Computed values

| compound | symmetry | case | method | remark | result | measured |
|---|---|---|---|---|---|---|
| Cs₂TiI₂Br₄ | I4/mmm | - | DFT (PBEsol) | doubtful | effective mass of electrons 1.62 m0 | - |
| SnHfO₃ | R3m | - | WC | - | effective mass of electrons 0.38 m0 | - |
| Ti4WC4 | I4/m | - | r2SCAN meta-GGA | - | V/N 11 Å3/atom | - |
| 2H-AuAlO₂ | - | - | HISS | - | V/N 11 Å3/atom | - |
| Sc₅Co₄Ni | P4/mmm | +2.4% axial strain in the [100] direction | HSE06 hybrid DFT | - | theoretical electronic band gap 0.0 eV | - |
| Cd₂Zn₄S₅Se | R3m | - | PET-MAD-S 1.6 (machine-learned potential) | - | V/N 22 Å3/atom | - |
| MnNbAl | P6₃/mmc | - | DFT-LDA | doubtful | average DOS within approximately ±0.2 eV of the Fermi level 0.838 states/eV per atom | - |
| MnNi2Ga | Fm-3m | - | N12 | - | average DOS within approximately ±0.2 eV of the Fermi level 0.691 states/eV per atom; average v_F 3.966 10⁵ m/s; spin polarisation of the electronic states near the Fermi level -32.62 %; maximum spin magnetic moment on a single atom 3.184 Bohr magnetons | ordered moment 2.27 μB (for Mn, 230 K, Mn on Mn site) |
| SrAl2C2 | P-3m1 | - | LAK | - | orientationally averaged effective hole mass (harmonic average) 0.470 m0 | - |
| cubic diamond (C) | - | +3% [110]/[001] shear strain | DFT (PBEsol) | - | lowest ω_opt(Γ) (< 0 if imaginary) 1267 1/cm; mean κ_lat (T = 300 K) 2295 W/(m·K); average lattice thermal conductivity of the isotopically pure crystal at 300 K 3169 W/(m·K) | unstrained C (Fd-3m): thermal conductivity 2200 W/(m K) (300 K) |
| Hf₂ZrS₄Te₂ | P3m1 | - | SCAN+rVV10 | - | heat of formation -1.5 eV/atom | - |
| Sc2Ru3Ga | Cmmm | - | OFR2 | - | theoretical electronic band gap 0.0 eV | - |